DFT results

Crystal; Space group; Case; Functional; Remark; Result; experiment
TeSe5; No. 5; +2.4% (001) biaxial strain; HSE06@PBE; -; calculated energy band gap 0.89 eV; -
GaAlPAs; No. 5; -; PET-OMat-S (machine-learned potential); -; formation energy -0.46 eV atom⁻¹; -
TiCrCN; R3m; -; DFT (PBE); not the ground state; total magnetic moment per atom 0.43 μB/atom; -
ZnSnO3; R32; -; rigid-ion Morse (force field); -; volume per atom 11.1 Å³ per atom; -
HfSn2SiO8; Cmmm; +3% biaxial strain in the (001) plane; DFT (PBEsol); without LO-TO splitting; maximum zone-center phonon frequency (no LO-TO splitting) 746 1/cm; -
GaInSeTe; No. 164; +2% (0001) biaxial strain; MACE-MPA-0+D3(BJ) (machine-learned potential); without LO-TO splitting; maximum zone-center phonon frequency (no LO-TO splitting) 242 1/cm; -
Sn2TiS3Se3; No. 156; -; hybrid DFT (HSE06); -; calculated energy band gap 0.91 eV; -
NbSSe; No. 156; +0.8% (0001) biaxial strain; PBE+D3(BJ); -; volume per atom 19.5 Å³ per atom; -
ZrTi3O8; Pmmm; -; revPBE; -; calculated minimum direct band gap 1.923 eV; -
WPdBa2O6; No. 225; -; MACE-MPA-0 (machine-learned potential); -; volume per atom 14.8 Å³ per atom; -
AgNbSi2; No. 129; -; DFT (PBE); -; calculated energy band gap 0.00 eV; -
AgCuBr2; R3m; +2.25% uniaxial strain along [0001], other dimensions held; GFN1-xTB (tight binding); -; effective mass of electrons 0.54 m0; -
InGaAlN3; Cmc21; at 5 GPa; HSE06@PBE; -; calculated minimum direct band gap 2.740 eV; -
Na2AuScF6; Fm-3m; -; PET-MAD-S 1.6 (machine-learned potential); -; volume per atom 17.0 Å³ per atom; -
Al2ScLaO6; No. 164; -; SevenNet-0 (machine-learned potential); -; formation energy -3.15 eV atom⁻¹; -
TaSc; No. 123; -; AM05; without LO-TO splitting; maximum zone-center phonon frequency (no LO-TO splitting) 140 1/cm; -
In2S2Te; No. 109; -; SevenNet-0 (machine-learned potential); -; formation energy -0.51 eV atom⁻¹; -
NaCl-type tin telluride; -; -; DFT (r2SCAN); -; volume per atom 32.3 Å³ per atom; volume 31.11 Å³/atom (diffraction)
Na2HgI4; I-4; -2% biaxial strain in the (001) plane; DFT (PBE); -; hole conductivity effective mass (directional harmonic mean) 1.006 m0; -
Ni4N; Pm-3m; -; DFT (LDA); -; total magnetic moment per atom 0.28 μB/atom; -
CdCl2; R-3m; +3% shear strain between [1-100] and [0001]; MACE-MPA-0+D3(BJ) (machine-learned potential); without LO-TO splitting; maximum zone-center phonon frequency (no LO-TO splitting) 230 1/cm; -
Sn2ZrSe6; No. 12; in the unit cell of TiSn2Se6; optB88-vdW; -; near-Fermi-level density of states (DOS, window half-width ≈ 0.2 eV) 0.203 states/eV per atom; -
MnRh2O4; Fd-3m; -; DFT (r2SCAN); doubtful; formation energy -1.28 eV atom⁻¹; -
Al5CuNi3Ru; No. 99; +2.4% shear, axes [100] and [001]; DFT (r2SCAN); -; "mean nearest-neighbor separation 2.490 Å; distance from aluminum to the closest atom in its first coordination shell 2.467 Å; distance from Al to its farthest first-shell neighbor 3.021 Å"; -
HZO; No. 59; uniaxially strained by +1.6% along [001]; DFT (PBEsol); -; calculated minimum direct band gap 4.124 eV; -
AlMn2Nb; No. 225; in the unit cell of VMn2Al; DFT (r2SCAN); -; "near-Fermi-level density of states (DOS, window half-width ≈ 0.2 eV) 0.602 states/eV per atom; average vF 2.849 10⁵ m/s; spin polarization near EF -99.25 %; largest atomic spin magnetic moment 1.250 μB"; -
MoHfAs4; No. 8; -; revPBE; -; calculated energy band gap 0.00 eV; -
GeSi3O8; C2/m; -2.4% biaxial strain in the (001) plane; SevenNet-0 (machine-learned potential); without LO-TO splitting; maximum zone-center phonon frequency (no LO-TO splitting) 938 1/cm; -
chromium nitride; No. 194; -; DFT (PBEsol); -; "ρ 6.985 g cm⁻³; mean nearest-neighbor separation 1.998 Å; lattice parameter a 2.666 Å; unit cell dimension c 5.099 Å; average nearest-neighbor distance at the 6-coordinate Cr site 1.998 Å"; CrN (fcc, Fm-3m): density 6.14 g/cm³
BaPbTi2O6; Fm-3m; -; WC; -; calculated energy band gap 1.82 eV; -
2H-tungsten diselenide; -; +1.5% (0001) biaxial strain; GW (G0W0@PBE); -; calculated energy band gap 1.31 eV; unstrained WSe2 (P63/mmc): band gap 1.2 eV (indirect)
lanthanum; No. 225; 8 GPa; WC; -; bulk modulus K 56 GPa; La (P63/mmc) at ambient pressure: bulk modulus 24.5 GPa